First-principles data

LDA gives MoGeSi(110) surface (No. 107) (t$_{film}$ = 11.5 Å) (remark: doubtful: it includes the strain energy of another functional's geometry) a surface energy per unit area of 2.28 J/m2.

PET-OMat-S+D3(BJ) (machine-learned potential) gives the neutral point defect V$_\text{K}$ (9-fold site) in K$_4$ZnAs$_2$ (No. 166) (supercell size: 28 atoms, reference: pure elements) a defect formation enthalpy ΔH$_f$ of 1.53 eV.

rev-vdW-DF2 predicts that Zn$_6$MoWN$_8$ (No. 6) has a cell volume per atom of 12.4 Å^3/atom.

PBE predicts that the (10-10) surface of K2Pb2Si2O7 (P-3) (9.9 Å film) has a calculated band gap of 3.15 eV.

PBEsol gives Ti$_6$NbMoCo$_{16}$ (No. 121) a magnetic moment per atom of 0.17 μB/atom.

PBE predicts that KNaPbPN (No. 25) has a cell volume per atom of 27.2 Å^3/atom.

PET-OMat-S (machine-learned potential) gives Ta$_2$W (No. 69) a cell volume per atom of 17.5 Å^3/atom.

LAK gives a neutral Cu-on-Mo antisite (next to 12 Al) in Mo2CuAl5 (P4/mmm) (32-atom cell) an electronic density of states near the Fermi level (within about 0.4 eV) of 0.187 states/eV per atom.

LDA gives Ti$_2$MoSi$_6$(001) surface (No. 21) (t$_{film}$ = 13.0 Å) a WF of 4.01 eV.

r2SCAN predicts that a 2D sheet of V$_2$CO$_2$ (remark: doubtful) has a WF of 5.56 eV.

r2SCAN gives HfSSe (No. 8) a hole effective mass (harmonic mean over directions) of 0.594 mₑ.

PBE gives HfNbC2 (P-6m2) a bulk elastic modulus of 263 GPa.

PBEsol predicts that ZrTiNbN3 (Imm2) has a cell volume per atom of 10.6 Å^3/atom.

HSE06@PBE predicts that the neutral point defect S$_\text{Se}$ (site 1 of 2) in WSSe (No. 187) (36 atoms per supercell) has a calculated largest energy gap near the Fermi level of 1.077 eV and a calculated gap between the highest occupied and lowest unoccupied levels of 1.077 eV. Measurements on WSSe (P3m1) find an optical gap of 1.89 eV (film, 1 layer, 4 K, reflectance contrast and photoluminescence).

HSE06@PBE gives a sheet of gamma-GaSe (R3m) (1 layer) a calculated minimum direct band gap of 2.952 eV. In experiments on GaSe (R3m), the band gap is 2.3 eV (film, doped, 3 layers, 77 K, Scanning tunnelling spectroscopy).

LAK predicts that SnGeSiN$_4$ (No. 24) has a calculated largest energy gap near the Fermi level of 2.507 eV and a calculated gap between the highest occupied and lowest unoccupied levels of 2.507 eV.

PBEsol gives the neutral point defect V$_\text{Pb}$ in PbCl$_2$ (No. 225) (24 atoms per supercell) (remark: doubtful: the moment doesn't fit the electron count, so bands are partly filled on this k-mesh) a calculated largest energy gap near the Fermi level of 3.153 eV and a calculated gap between the highest occupied and lowest unoccupied levels of 0.000 eV. As measured, PbCl2 (Pnma) has a band gap of 4.86 eV (probably a direct gap, at an unstated temperature, from optical spectra, on microcrystals embedded in NaCl).

SevenNet-0+D3(BJ) (machine-learned potential) gives InGaO$_3$ (No. 148) a cell volume per atom of 11.4 Å^3/atom. Experiment gives InGaO3 (P63/mmc) a volume of 11.42 Å³/atom (diffraction).

PET-OMat-S (machine-learned potential) gives a neutral Cu vacancy in KCuO (I4/mmm) (36-atom cell, from the pure elements) a defect formation enthalpy ΔH$_f$ of 1.08 eV.

PBE predicts that a neutral Sc vacancy in In2ScN3 (Cmc21) (24-atom cell) has a net spin magnetic moment per cell of 3 μB and a maximum local spin moment of 0.537 μB.

PBE predicts that MgCdZnTe$_3$ (No. 156) has a formation energy from the elements of -0.58 eV per atom.

PET-OMAD-S (machine-learned potential) predicts that HfNbAlC (P-3m1) has a cell volume per atom of 15.3 Å^3/atom.

PBE gives ThCr2Si2-type BaPd$_2$As$_2$(100) surface (t$_{film}$ = 6.8 Å) a surface energy per unit area of 0.68 J/m2.

PBEsol predicts that the (001) surface of HfTiO4 (P21) (5.0 Å film) has a VBM depth below vacuum of 4.68 eV.

LDA predicts that CdHgSTe(11$\bar{2}$0) surface (No. 156) (t$_{film}$ = 6.5 Å) has an EA of 4.39 eV.

LDA predicts that high tridymite (SiO$_2$) has a formation energy from the elements of -3.10 eV per atom. In experiments on SiO2 (phase not stated), the formation enthalpy is -910.9 kJ/mol, or -3.147 eV/atom (298 K).

PET-MAD-S 1.6+D3(BJ) (machine-learned potential) predicts that chalcopyrite CuGaSe$_2$(110) surface (t$_{film}$ = 5.9 Å) has a surface energy per unit area of 0.58 J/m2.

rev-vdW-DF2 predicts that the neutral point defect Se$_\text{W}$ (site 3 of 3) in W$_3$MoS$_4$Se$_4$ (No. 25) (supercell size: 24 atoms, reference: pure elements) has a defect formation enthalpy ΔH$_f$ of 5.15 eV.

PBEsol predicts that the point defect B$_\text{C}$ (next to 2 Hf and 4 Ti) in ordered Hf$_{0.5}$Ti$_{0.5}$C (No. 123) (1/16 substitution) has an electronic density of states near the Fermi level (within about 0.4 eV) of 0.177 states/eV per atom.

PBEsol gives In substituting for Sn in SnGe7 (P3m1) (1 in 4) an a of 4.072 angstrom, a unit-cell parameter c of 13.53 angstrom, a doped-site bond distance d$_{avg}$, averaged over the 4 nearest neighbours of 2.584 angstrom and a relative change in volume per atom of -0.351 %.

SevenNet-l3i5 (machine-learned potential) predicts that Cs$_2$SiCl$_5$F (No. 107) has a maximum zone-centre phonon frequency ω$_{max}$ of the modelled cell of 682.6 cm⁻¹ and an alloy formation enthalpy from the Fm$\bar{3}$m parent compounds Cs$_2$SiF$_6$ and Cs$_2$SiCl$_6$ of -1.019 meV/atom.

r²SCAN+rVV10 predicts that Al$_2$B$_4$P$_3$N$_3$ (No. 5) (remark: doubtful: it includes the strain energy of another functional's geometry) has a formation energy from the elements of -0.33 eV per atom.